Computed values

r2SCAN gives Cd2LaSbO6 in R3 a volume of 14 Å³/atom.

r2SCAN gives RbZnSb2 in P21/c a volume of 35 Å³/atom.

In experiments on TaNi2Te2 (Pnma), the volume is 19.68 Å³/atom (diffraction). r²SCAN+rVV10 predicts that TaNi2Te2 in C2/m (spin polarization neglected) has a volume of 19 Å³/atom.

r2SCAN predicts that Ta2SnZnO8 in P2 has a volume of 11 Å³/atom.

r2SCAN gives InTl2 in I4/mmm a volume of 29 Å³/atom.

r2SCAN predicts that Cu3Na2KP2 in R-3m has a volume of 19 Å³/atom.

r2SCAN gives LaPbO2Cl in C2/m a volume of 20 Å³/atom.

Measurements on SrTeO3 (C2) find a volume of 17.89 Å³/atom (295 K, diffraction). r2SCAN predicts that SrTeO3 in Pc (no spin) has a volume of 18 Å³/atom.

As measured, LiGe (I41/a) has a volume of 17.23 Å³/atom (293 K, diffraction). HSE06 gives LiGe in I4_1/a a volume of 17 Å³/atom.

When Ga3Pd5 (Pbam) is measured, the volume is 14.35 Å³/atom (diffraction). r2SCAN predicts that Ga3Pd5 in Pbam has a volume of 15 Å³/atom.

r2SCAN predicts that PdRb2O2 in Immm has a volume of 19 Å³/atom.

In experiments on PTeCl9 (Ima2), the volume is 28.65 Å³/atom (diffraction). r²SCAN+D4 gives PTeCl9 in Ima2 a volume of 28 Å³/atom.

r2SCAN predicts that TlSc2C in P6_3/mmc has a volume of 19 Å³/atom.

r²SCAN+rVV10 gives In2GeI4 in Pbam a volume of 39 Å³/atom.

r²SCAN+rVV10 predicts that CNI in R3m has a volume of 25 Å³/atom.

r2SCAN gives In6Sr in R-3m a volume of 29 Å³/atom.

r2SCAN gives WTa3S8 in P6_3/mmc a volume of 20 Å³/atom.

HSE06 gives thorium trichloride (ThCl3) in P6_3/m a volume of 29 Å³/atom.

As measured, ScRbO2 (P63/mmc) has a volume of 14.63 Å³/atom (diffraction). r²SCAN+rVV10 gives ScRbO2 in P6_3/mmc a volume of 14 Å³/atom.

LDA gives MgSrSi in P4/nmm a volume of 24 Å³/atom.

r2SCAN gives CoLiSi4 in I4/mcm a volume of 13 Å³/atom.

r2SCAN gives Sr6N2Te3 in I4/mmm a volume of 31 Å³/atom.

LDA predicts that NbTiYO6 in P2_1/c has a volume of 11 Å³/atom.

r²SCAN+rVV10 gives ZnAl2SiP4 in Pmc21 a volume of 20 Å³/atom.